DFT results

rhombohedral Ag2ZrCl6 in R-3, rhombohedral
functional: rev-vdW-DF2
mean atomic volume: 24.2 A^3/atom

monoclinic Pd2Ni3In2 in C2/m, monoclinic
functional: CHGNet 0.3.0 (machine-learned potential)
mean atomic volume: 14.9 A^3/atom

trigonal HfPt2Se3Te3 in P31m, trigonal
functional: rev-vdW-DF2
mean atomic volume: 26.5 A^3/atom

ZnSnSe in P3m1
functional: PBEsol
mean atomic volume: 21.8 A^3/atom

tetragonal V5Se4 in I4/m, tetragonal, at 8 gigapascals
functional: r2SCAN
mean atomic volume: 15.0 A^3/atom

cubic Ba6SnO8 in Fm-3m, cubic, under biaxial strain of -1.5% in the (001) plane
functional: r2SCAN
mean atomic volume: 20.5 A^3/atom

hexagonal HfMoSi in P-62m, hexagonal
functional: r2SCAN
mean atomic volume: 16.4 A^3/atom

CdSe2 in Fm-3m
functional: OFR2
mean atomic volume: 24.0 A^3/atom

cubic MoRhCu4 in F-43m, cubic
functional: SevenNet-l3i5 (machine-learned potential)
mean atomic volume: 12.5 A^3/atom

orthorhombic Cs2GeClBr3 in Immm, orthorhombic
functional: r2SCAN
mean atomic volume: 37.6 A^3/atom

rhombohedral Co2Pt2Cu3 in R3m, rhombohedral
functional: EAM (force field)
mean atomic volume: 12.3 A^3/atom

hexagonal TiC in P6_3/mmc, hexagonal
functional: WC
mean atomic volume: 10.5 A^3/atom
expt.: TiC (Fm-3m): volume 10.13 Å³/atom (diffraction)

trigonal SrBa2Te3 in P-3m1, trigonal
functional: PET-OMat-S (machine-learned potential)
mean atomic volume: 42.3 A^3/atom

trigonal Ti3Ta2AlC2 in P3m1, trigonal
functional: r2SCAN
mean atomic volume: 14.3 A^3/atom

hexagonal Sb2Si3S9 in P6_3/m, hexagonal
functional: PET-MAD-S 1.6+D3(BJ) (machine-learned potential)
mean atomic volume: 25.7 A^3/atom

monoclinic HfMnO4 in P2_1/c, monoclinic
functional: r2SCAN
mean atomic volume: 10.8 A^3/atom

rhombohedral KZrS2 in R-3m, rhombohedral
functional: PBEsol
mean atomic volume: 21.7 A^3/atom

tetragonal Ba2In7Sn in P-4m2, tetragonal
functional: PET-OMat-S (machine-learned potential)
mean atomic volume: 31.7 A^3/atom

HfSn2S2Se4 in Cm, +1.6% uniaxial strain along [010]
functional: r²SCAN+D3(BJ)
mean atomic volume: 25.3 A^3/atom

hexagonal MgY2SnO6 in P-6m2, hexagonal
functional: SG4
mean atomic volume: 13.3 A^3/atom

monoclinic Cu2SiSe3 in Cc, monoclinic, under biaxial strain of +2.25% in the (010) plane
functional: MACE-MPA-0+D3(BJ) (machine-learned potential)
mean atomic volume: 20.8 A^3/atom

rhombohedral RbSbSeTe in R3m, rhombohedral
functional: r2SCAN
mean atomic volume: 34.2 A^3/atom

Ru3Co2 in I4/mmm, +2.4% uniaxial strain along [001]
functional: r2SCAN
remark: doubtful: it relaxed to a cell whose proportions differ from the given one's by over 8%
mean atomic volume: 12.7 A^3/atom

tetragonal ScNbMnFe in P4_2/mmc, tetragonal
functional: PBEsol
mean atomic volume: 14.1 A^3/atom